{"formula": "NiCo3", "sg": "P63/mmc, no. 194", "xc": "r2SCAN", "relative gain in the moments on expanding the lattice by 1% in volume [%]": 0.44}
{"formula": "lithium disilicate", "sg": "Ccc2, no. 37", "xc": "r2SCAN+rVV10", "magnetic moment per atom [Bohr magnetons per atom]": 0.0}
{"formula": "In3AlP4", "sg": "I-42m", "experiment": "In3AlP4 (alloy, P63mc): band gap = 2.05 eV (nanostructure, 300 K, cathodoluminescence)", "xc": "HSE06", "theoretical smallest direct gap [eV]": 1.99, "theoretical E_g (with SOC) [eV]": 1.95}
{"formula": "BiYSrBaO6", "sg": "F-43m, no. 216", "xc": "r2SCAN", "ρ [g cm⁻³]": 6.58, "energy relative to the most stable decomposition products [meV/atom]": 52, "energy of cohesion [eV/atom]": 5.35}